1. anatase TiO2 [I41/amd], Ru substituting for Ti, 1 in 10: DFT (r2SCAN) calculated widest gap in the density of states around E_F 0.665 eV, calculated HOMO-LUMO gap 0.647 eV [observed: undoped TiO2 (anatase, I41/amd): band gap 3.26 eV]
2. Sn4Ge4SSe7 [No. 6]: hybrid DFT (HSE06) calculated widest gap in the density of states around E_F 1.049 eV, calculated HOMO-LUMO gap 1.049 eV
3. Ga5Al3Se4S4 [No. 156], Te(S) (site 1 of 4), 1 out of 12: GW (G₀W₀@r²SCAN) calculated widest gap in the density of states around E_F 1.848 eV, calculated HOMO-LUMO gap 1.848 eV
4. tristrontium silicate (Sr3SiO5) [No. 130], Ge(O) (4-fold site), 1 out of 20: DD-RSH-CAM calculated widest gap in the density of states around E_F 3.822 eV, calculated HOMO-LUMO gap 3.822 eV
5. lead iron hafnium oxide PbFe2HfO6 [No. 38]: HLE16 (remark: not the ground state) calculated widest gap in the density of states around E_F 0.900 eV, calculated HOMO-LUMO gap 0.900 eV
6. CdSnPSb [I212121]: hybrid DFT (HSE06) calculated widest gap in the density of states around E_F 0.368 eV, calculated HOMO-LUMO gap 0.368 eV
7. Cd2SnO4 [Pbam], Li substituting for Cd, 1 in 8: HSEsol (remark: doubtful: a hybrid seldom loses a moment, so this one has probably kept a false state from its start) calculated widest gap in the density of states around E_F 1.733 eV, calculated HOMO-LUMO gap 0.000 eV, net magnetic moment of the simulation cell (spin only) 0.000 μ_B, maximum spin magnetic moment on a single atom 0.110 μ_B
8. CdI2-type tin(IV) selenide: DD-r²SCANH calculated widest gap in the density of states around E_F 1.446 eV, calculated HOMO-LUMO gap 1.446 eV [observed: band gap 1.31 eV (indirect absorption edge at 5-300 K)]
9. MgZn3S4 [I-42m], Au substituting for Mg, 1 in 4: DFT (PBEsol) calculated widest gap in the density of states around E_F 1.662 eV, calculated HOMO-LUMO gap 0.000 eV [observed: Zn0.75Mg0.25S (alloy, P63mc): band gap 3.95 eV (film, 300 K, optical transmission)]
10. STO (SrTiO3) [No. 74], N(O) (5-fold site), doped with 16.7% nitrogen: hybrid DFT (HSE06) (remark: doubtful) calculated widest gap in the density of states around E_F 0.320 eV [observed: undoped SrTiO3 (cubic perovskite): band gap 3.3 eV (stated as direct at zone centre)]
11. monoclinic InVO4 [C2/m]: TASK calculated widest gap in the density of states around E_F 3.852 eV, calculated HOMO-LUMO gap 3.852 eV
12. rubidium magnesium antimonide RbMg4Sb3 [No. 166], Bi(Mg) (4-fold site), 1 out of 16: LAK calculated widest gap in the density of states around E_F 0.441 eV, calculated HOMO-LUMO gap 0.000 eV
13. WMo3S4Te4 [Pmm2], neutral Te vacancy (next to 2 Mo and 1 W), 24-atom cell: GW (G₀W₀@r²SCAN) calculated widest gap in the density of states around E_F 0.617 eV, calculated HOMO-LUMO gap 0.617 eV
14. CoAsTe [No. 198], S(As), 1 out of 16: DFT (r2SCAN) calculated widest gap in the density of states around E_F 0.552 eV, calculated HOMO-LUMO gap 0.000 eV
15. palladium silver sulfide Pd2AgS3 [No. 164], neutral v(S), supercell of 36 atoms: PBEsol0 calculated widest gap in the density of states around E_F 1.096 eV, calculated HOMO-LUMO gap 1.096 eV
16. α-cristobalite GeO2 [P41212]: r²SCANh calculated widest gap in the density of states around E_F 4.968 eV, calculated HOMO-LUMO gap 4.968 eV [observed: GeO2 (rutile, P42/mnm): band gap 4.68 eV (10 K, optical absorption)]
17. mercury zinc sulfide HgZn4S5 [No. 82], neutral Zn(i), supercell of 40 atoms: DD-r²SCANH (remark: doubtful) calculated widest gap in the density of states around E_F 1.760 eV
18. cesium pentafluoroaluminate (Cs2AlF5) [No. 123], Ga(Al), 1 out of 4: hybrid DFT (HSE06) calculated widest gap in the density of states around E_F 7.668 eV, calculated HOMO-LUMO gap 7.668 eV
19. vanadium titanium oxide V2Ti2O7 [No. 12]: r²SCAN0 calculated widest gap in the density of states around E_F 3.990 eV, calculated HOMO-LUMO gap 3.990 eV, maximum spin magnetic moment on a single atom 1.668 μ_B
20. yttrium orthoaluminate (YAlO3) [No. 62], Cr(Al), 1 out of 8: DD-PBE0 calculated widest gap in the density of states around E_F 6.557 eV, calculated HOMO-LUMO gap 6.557 eV, net magnetic moment of the simulation cell (spin only) 3 μ_B, maximum spin magnetic moment on a single atom 2.545 μ_B
21. CsTiO6I [No. 149]: DFT (PBEsol) calculated widest gap in the density of states around E_F 1.884 eV, calculated HOMO-LUMO gap 1.884 eV
22. SrCu2O4 [I41/a]: r²SCAN+rVV10 calculated widest gap in the density of states around E_F 1.036 eV, calculated HOMO-LUMO gap 1.036 eV
23. BaSe2S [No. 113], K(Ba), 1 out of 8: mBJ calculated widest gap in the density of states around E_F 1.749 eV, calculated HOMO-LUMO gap 0.000 eV
24. lanthanum fluoride molybdate (LaMoO4F) [No. 12], P(O) (site 1 of 3), 1 out of 16: PBEsol0 (remark: doubtful) calculated widest gap in the density of states around E_F 2.267 eV